[HSE06@PBE] GeSiO₄ (I-4), Sb_Ge, 1 in 5: theoretical widest gap in the density of states around E_F = 2.544 eV, theoretical occupied-unoccupied gap = 1.870 eV, total magnetic moment per cell = 1 μB, largest atomic spin magnetic moment = 0.209 μB
[SCAN] HfSiC₂ (R3m), La_Hf, 1 in 7: theoretical widest gap in the density of states around E_F = 0.772 eV, theoretical occupied-unoccupied gap = 0.772 eV
[DFT (r2SCAN)] α-lithium boron nitride, Si_B, 1 in 4: theoretical widest gap in the density of states around E_F = 0.799 eV, theoretical occupied-unoccupied gap = 0.799 eV
[DFT (PBE)] Ge3Hf3N8 (P-6), Bi substituting for Ge, 1 in 6: theoretical widest gap in the density of states around E_F = 0.262 eV, theoretical occupied-unoccupied gap = 0.000 eV
[HSE06@PBE] magnesium zinc oxide (MgZn₄O₅) (Cm): theoretical widest gap in the density of states around E_F = 2.785 eV, theoretical occupied-unoccupied gap = 2.785 eV; vs expt.: Mg0.2Zn0.8O (wurtzite, P63mc): band gap 3.58 eV (film, 300 K, UV-Vis transmittance and reflectance)
[DFT-LDA] Al₆Se₅S (Cm), Seᵢ⁰, 36-atom cell: theoretical widest gap in the density of states around E_F = 1.177 eV, theoretical occupied-unoccupied gap = 1.177 eV
[DFT (PBEsol)] wurtzite ZnSe (P63mc), under +0.75% of biaxial strain in the (0001) plane: theoretical widest gap in the density of states around E_F = 1.263 eV, theoretical occupied-unoccupied gap = 1.263 eV; vs expt.: unstrained ZnSe (wurtzite, P63mc): band gap 2.79 eV (0 K)
[PBE0@PBE] Cd₆SSe₅ (R3), Mg_Cd (site 3 of 4), 1 in 12: theoretical widest gap in the density of states around E_F = 2.340 eV, theoretical occupied-unoccupied gap = 2.340 eV
[HSE06@PBE] Al₃BN₄ (P-42m), Al_B⁰, under +2.4% of biaxial strain in the (001) plane, 32-atom cell: theoretical widest gap in the density of states around E_F = 4.245 eV, theoretical occupied-unoccupied gap = 4.245 eV
[DFT (PBEsol)] Ga₃Al₃P₂As₄ (Cm), Hg_Al (next to 4 As), 11.1% Hg: theoretical widest gap in the density of states around E_F = 0.654 eV, theoretical occupied-unoccupied gap = 0.000 eV
[WC] Li₃PS₂Se₂ (C2), v_Li⁰ (site 1 of 2), 32-atom cell: theoretical widest gap in the density of states around E_F = 1.772 eV, theoretical occupied-unoccupied gap = 0.257 eV
[hybrid DFT (HSE06)] MgCdHgZnTe₄ (I-4): theoretical widest gap in the density of states around E_F = 1.724 eV, theoretical occupied-unoccupied gap = 1.724 eV
[PBE+D3(BJ)] γ-zinc chloride: theoretical widest gap in the density of states around E_F = 3.792 eV, theoretical occupied-unoccupied gap = 3.792 eV
[DFT (r2SCAN)] gallium aluminum arsenide (Ga₄Al₃As₇) (Cm): theoretical widest gap in the density of states around E_F = 1.296 eV, theoretical occupied-unoccupied gap = 1.296 eV
[HSE06@PBE] tungsten molybdenum sulfide (W₂MoS₆) (Cm), v_S⁰ (site 5 of 6), 36-atom cell: theoretical widest gap in the density of states around E_F = 1.028 eV, theoretical occupied-unoccupied gap = 1.028 eV
[hybrid DFT (HSE06)] In₇PAs₆ (R3), P_In⁰ (site 2 of 3), 28-atom cell: theoretical widest gap in the density of states around E_F = 0.262 eV, theoretical occupied-unoccupied gap = 0.262 eV
[DFT (PBEsol)] K₂AlF₅ (potassium pentafluoroaluminate) (P4/mmm), Si_Al, 1 in 4: theoretical widest gap in the density of states around E_F = 6.064 eV, theoretical occupied-unoccupied gap = 0.000 eV
[HSE06@PBE] MgZnO2 (P3m1), neutral O vacancy (site 5 of 6), 36-atom cell: theoretical widest gap in the density of states around E_F = 1.929 eV, theoretical occupied-unoccupied gap = 1.929 eV; vs expt.: MgZnO2 (alloy, P63mc): band gap 4.5 eV (film)
[PBE0@PBE] GaS (gallium(II) sulfide) (R-3m): theoretical widest gap in the density of states around E_F = 2.987 eV, theoretical occupied-unoccupied gap = 2.987 eV; vs expt.: GaS (3-layer polytype, R-3m): band gap 2.55 eV (film, room-temperature photoluminescence)
[PBE0@PBE] magnesium aluminum niobium oxide (Mg₂AlNbO₆) (R3), Ge_Al, 1 in 4: theoretical widest gap in the density of states around E_F = 5.034 eV, theoretical occupied-unoccupied gap = 1.457 eV, total magnetic moment per cell = 1 μB, largest atomic spin magnetic moment = 0.197 μB
[DFT (r2SCAN)] CdZnS2 (P3m1), neutral Zn interstitial, 36-atom cell: theoretical widest gap in the density of states around E_F = 0.982 eV, theoretical occupied-unoccupied gap = 0.971 eV
[DFT (r2SCAN)] Al₆PAs₅ (Pm), Mg_Al (site 5 of 6), 1 in 12: theoretical widest gap in the density of states around E_F = 1.647 eV, theoretical occupied-unoccupied gap = 0.000 eV
[PBE+D3(BJ)] InAlPAs (Pmm2), S_As, 25% S: theoretical widest gap in the density of states around E_F = 0.380 eV, theoretical occupied-unoccupied gap = 0.000 eV
[DFT (r2SCAN)] scandium indium nitride (Sc₅In₂N₇) (R-3m), Ti_Sc (site 1 of 3), 20% Ti: theoretical widest gap in the density of states around E_F = 0.527 eV, theoretical occupied-unoccupied gap = 0.000 eV
[HSE06@PBE] BTaO₄ (I4₁/amd): theoretical widest gap in the density of states around E_F = 5.611 eV, theoretical occupied-unoccupied gap = 5.611 eV
[PBEsol0] SnC (tin carbide) (I-4m2), under -1.5% of biaxial strain in the (001) plane: theoretical widest gap in the density of states around E_F = 2.349 eV, theoretical occupied-unoccupied gap = 2.349 eV
[DFT (PBEsol)] MgCd3Zn4O8 (Cm), neutral Zn vacancy (site 1 of 3), 32-atom cell (remark: doubtful: the moment doesn't fit the electron count, so bands are partly filled on this k-mesh): theoretical widest gap in the density of states around E_F = 0.589 eV, theoretical occupied-unoccupied gap = 0.000 eV
[DFT (PBEsol)] gallium aluminum nitride (GaAlN₂) (P3m1), O_N (next to 1 Al and 3 Ga), under +0.5% of biaxial strain in the (0001) plane, 5.56% O: theoretical widest gap in the density of states around E_F = 2.480 eV, theoretical occupied-unoccupied gap = 0.000 eV
[HSE03] lithium niobite (LiNbO₂): theoretical widest gap in the density of states around E_F = 2.194 eV, theoretical occupied-unoccupied gap = 2.194 eV
[HSEsol] La2Ti2O7 (Cmc21): theoretical widest gap in the density of states around E_F = 4.355 eV, theoretical occupied-unoccupied gap = 4.355 eV; vs expt.: La2Ti2O7 (monoclinic perovskite, P21): band gap 3.8 eV
[HSEsol] Ge₆Si (C2/m): theoretical widest gap in the density of states around E_F = 0.643 eV, theoretical occupied-unoccupied gap = 0.643 eV
[PBE0@PBE] cubic BaZrO3 (Pm-3m), As substituting for O, 4.17% As (remark: doubtful): theoretical widest gap in the density of states around E_F = 1.823 eV; vs expt.: undoped BaZrO3 (perovskite, Pm-3m): band gap 5.0 eV (powder, optical spectroscopy)